DFT results

niobium aluminum boride (NbAl3B8) (P6/mmm); r²SCAN; density: 4.17 g/cm³; energy above competing phases: 26 meV/atom; cohesive energy: 5.77 eV/atom; states at Fermi level: 0.19 per eV per atom
cubic barium fluoride (Fm-3m), temperature: 300; r²SCAN; lattice thermal conductivity along c at 300 K by the Boltzmann equation in r2SCAN: 7.98 W/(m K); vs experiment: thermal conductivity = 0.109 W/(cm K) (single crystal, 305 K)
Ge2TeO6 (P-31m), gap: G0W0; derived from HSE06, and from the Bethe-Salpeter equation (on r2SCAN's bands, from G0W0's gap), with any spin-orbit correction; photon energy of the first bright exciton, with its try's spin-orbit shift: 3.02 eV
InGeTe3 (P-31m); r2SCAN+rVV10; volume: 32.1 Å³ per atom
barium gallium tin oxide (BaGa2SnO6) (C2/m), temperature: 300, mass of: Ga, mass: 192.0; Boltzmann equation in the hybrid HSE06, with Ga's mass set to 192; share of the lattice thermal conductivity that is tunnelling between modes at 300 K by the Boltzmann equation in HSE06, with one element's mass changed: 5.32 %; share of the heat-carrying phonons' scattering that is by four-phonon collisions at 300 K by the Boltzmann equation in HSE06, with one element's mass changed: 5.9 %; free path beyond which half of the heat is carried at 300 K by the Boltzmann equation in HSE06, with one element's mass changed: 24.9 nm; lattice thermal conductivity along a at 300 K by the Boltzmann equation in HSE06, with one element's mass changed: 6.71 W/(m K); lattice thermal conductivity along b at 300 K by the Boltzmann equation in HSE06, with one element's mass changed: 5.72 W/(m K); lattice thermal conductivity along c at 300 K by the Boltzmann equation in HSE06, with one element's mass changed: 3.42 W/(m K)
NaVO3 (sodium trioxovanadate(V)) (R3c), (01-15) surface plane; r²SCAN; surface energy: 0.58 J/m²
ZnIn intermetallic (P6_3/mmc); r2SCAN+rVV10; density: 7.24 g/cm³; energy above competing phases: 23 meV/atom; cohesive energy: 2.14 eV/atom; states at Fermi level: 0.29 per eV per atom
VMoO5 (vanadyl molybdate) (P4/n); r²SCAN; shear modulus: 41 GPa; Young's modulus: 84 GPa
calcium lanthanum copper oxide (Ca5La3Cu8O16) (P4/mmm); r²SCAN; shear modulus: 63 GPa; Young's modulus: 165 GPa
magnesium cadmium antimonide (MgCdSb2) (P2_12_12_1), (102) surface plane; r²SCAN (remark: perhaps lowered by a distortion); surface energy: 0.48 J/m²
Ta2SiTe4 (P2_1/c), temperature: 300; r2SCAN+rVV10; lattice thermal conductivity along c at 300 K by the Boltzmann equation in r2SCAN: 18.37 W/(m K)
cobalt aluminum oxide (CoAlO3) (R3c), temperature: 300, grain: 20; Boltzmann equation in r2SCAN; mean lattice thermal conductivity at 300 K by the Boltzmann equation in r2SCAN: 60.34 W/(m K); lattice thermal conductivity in its worst direction at 300 K by the Boltzmann equation in r2SCAN: 56.29 W/(m K); ratio of the best direction's lattice thermal conductivity to the worst's at 300 K by the Boltzmann equation in r2SCAN: 1.22; mean width of the phonons, as a share of their frequency, at 300 K by the Boltzmann equation in r2SCAN: 0.39 %; share of the lattice thermal conductivity that is tunnelling between modes at 300 K by the Boltzmann equation in r2SCAN: 0.37 %; mean lattice thermal conductivity in r2SCAN at 300 K in grains of 20 nm: 13.4 W/(m K)
barium bismuth oxide (Ba6Bi3O2) (I4/mmm); r2SCAN+rVV10; calculated band gap: 0.00 eV
radium calcium tungsten oxide (Ra2CaWO6) (Fm-3m), temperature: 900, bands: hse06, carriers: electrons, doping: 19; strained cells' levels (r2SCAN, without spin-orbit coupling); electrons' deformation potential: 1.2 eV
potassium indium selenide (K5InSe4) (Pmn2_1); r2SCAN+rVV10; lattice thermal conductivity along a at 300 K by the Boltzmann equation in r2SCAN: 0.90 W/(m K); lattice thermal conductivity along b at 300 K by the Boltzmann equation in r2SCAN: 0.39 W/(m K); lattice thermal conductivity along c at 300 K by the Boltzmann equation in r2SCAN: 0.61 W/(m K); free path beyond which half of the heat is carried at 300 K by the Boltzmann equation in r2SCAN: 18.3 nm; mean lattice thermal conductivity with one isotope of each element at 300 K by the Boltzmann equation in r2SCAN: 0.64 W/(m K); share of the heat-carrying phonons' scattering that is by four-phonon collisions at 300 K by the Boltzmann equation in r2SCAN: 11.4 %
SiC (silicon carbide) (Pmn2_1); r²SCAN; volume: 10.5 Å³ per atom; vs experiment: SiC (R3m): volume = 10.33 Å³/atom (diffraction)